Computed values

## orthorhombic BiPd2RhTe2 (Pnma, #62), (110) face
PBEsol results
surface energy: 0.68 J/m²

## rhombohedral ScZr6Sn2N6 (R-3m, #166)
r2SCAN results
volume: 14.3 Å³ per atom

## GeSbI (R-3m)
r2SCAN+D4 results
volume: 34.1 Å³ per atom

## LaTi3NbN5 (Pmm2)
r2SCAN results
net moment: 0.00 μB per atom

## hexagonal Y3CuSiSe7 (P6_3, #173), (10-10) face
r2SCAN results
ionization potential: 5.56 eV

## rhombohedral InGaO3 (R-3, #148)
r2SCAN results
volume: 11.1 Å³ per atom
experiment: InGaO3 (P63/mmc): volume 11.42 Å³/atom (diffraction)

## triclinic (SF6)(F2) (P-1, #2)
HSE06 results
calculated least direct gap: 6.95 eV

## PrAlO3 (R-3c)
r2SCAN results
elongation of the equilibrium shape: 1
flatness of the equilibrium shape: 1
share of the equilibrium shape on its main form of face: 35 %
mean surface energy of the equilibrium shape: 1.62 J/m²
formation energy of a 5 nm particle: -3.419 eV per atom
sphericity of the equilibrium shape: 0.96

## monoclinic Zn2ZrTiN4 (Pc, #7)
derived from HSE06, and from the study of doping limits (r2SCAN, against HSE06's band edges) results
span between the two doping limits: 0.60 eV

## monoclinic HfTi2O6 (C2/m, #12)
r2SCAN+rVV10 results
density: 6.02 g/cm³
energy above competing phases: 69 meV/atom
cohesive energy: 7.21 eV/atom

## trigonal Na2BaBi3TcO13 (P-3, #147)
r2SCAN results
electronic permittivity by r2SCAN: 3.84

## GdBi17Te17Se18S (P1)
r2SCAN+rVV10 results
remark: the magnetic order is undecided
largest atomic moment: 7.00 μB
magnetisation: 0.05 T
lead of parallel spins over the best other order: 0.0 meV per magnetic atom

## tetragonal FePd2Au2 (I4/mmm, #139), (001) face, slab: large
RPBE results
adsorption energy of H by RPBE: 0.22 eV
adsorption energy of O by RPBE: 2.88 eV
adsorption energy of H less that of O by RPBE: -2.66 eV

## orthorhombic Li2GeSe3 (Cmc2_1, #36)
r2SCAN+rVV10 results
volume: 23.7 Å³ per atom

## cubic Zn3MoN4 (P-43m, #215)
HSE06 results
net moment: 0.00 μB per atom

## trigonal Pt3Au3Zn2Al4 (P-3m1, #164), (01-13) face
r2SCAN results
surface energy: 1.00 J/m²